DFT results

intermetallic Cr4Al [I4/m] by DFT (PBEsol) (remark: without LO-TO splitting) → highest zone-center phonon frequency 404 cm-1
KZn2BO3F2 [R32] by SevenNet-l3i5 (machine-learned potential) (remark: without LO-TO splitting) → highest zone-center phonon frequency 1231 cm-1
CO2 [P42/mnm], P = 1 GPa by HSE06+D3 (remark: without LO-TO splitting) → highest zone-center phonon frequency 2434 cm-1; vs observed: CO2 (alpha-CO2 (cubic), Pa-3): highest zone-centre phonon = 2344 cm⁻¹ (film, 65 K, infrared transmission spectroscopy)
intermetallic Mo2Cr3Fe [R-3m] by MACE-MPA-0 (machine-learned potential) (remark: without LO-TO splitting) → highest zone-center phonon frequency 206 cm-1
SrSbAsO6 [P312] by SevenNet-l3i5 (machine-learned potential) (remark: without LO-TO splitting) → highest zone-center phonon frequency 666 cm-1
MgSbTe2Br [C2/m] by DFT (PBEsol) (remark: without LO-TO splitting) → highest zone-center phonon frequency 252 cm-1
Fe2RhCo2NiGa2 [P-4m2] by SevenNet-l3i5 (machine-learned potential) (remark: without LO-TO splitting) → highest zone-center phonon frequency 266 cm-1
barium hafnium lead oxide BaHfPb2O6 [F-43m] by MACE-MPA-0 (machine-learned potential) (remark: without LO-TO splitting) → highest zone-center phonon frequency 736 cm-1
gold scandium oxide AuScO2 [R-3m] by SevenNet-l3i5 (machine-learned potential) (remark: without LO-TO splitting) → highest zone-center phonon frequency 596 cm-1
Tl2PdF3Cl [Amm2] by SevenNet-0 (machine-learned potential) (remark: without LO-TO splitting) → highest zone-center phonon frequency 471 cm-1
KRb2Ag3BiSb [R3m] by PET-OMat-S (machine-learned potential) (remark: without LO-TO splitting) → highest zone-center phonon frequency 176 cm-1
Hf2Ir2Zn [P4/mbm] by PET-OMat-S (machine-learned potential) (remark: without LO-TO splitting) → highest zone-center phonon frequency 176 cm-1
intermetallic Pt7Pd [Fm-3m] by PET-MAD-S 1.6 (machine-learned potential) (remark: without LO-TO splitting) → highest zone-center phonon frequency 197 cm-1
intermetallic Pd4NiCuSn2 [Pmmm], sheared by +4.5% between the [010] and [001] axes by DFT (PBEsol) (remark: without LO-TO splitting) → highest zone-center phonon frequency 229 cm-1
AgHg2GaSe2S2 [P1] by PET-OMAD-S (machine-learned potential) (remark: without LO-TO splitting) → highest zone-center phonon frequency 319 cm-1
Al2Ge2Te7 [C2/m] by PET-OMat-S (machine-learned potential) (remark: without LO-TO splitting) → highest zone-center phonon frequency 265 cm-1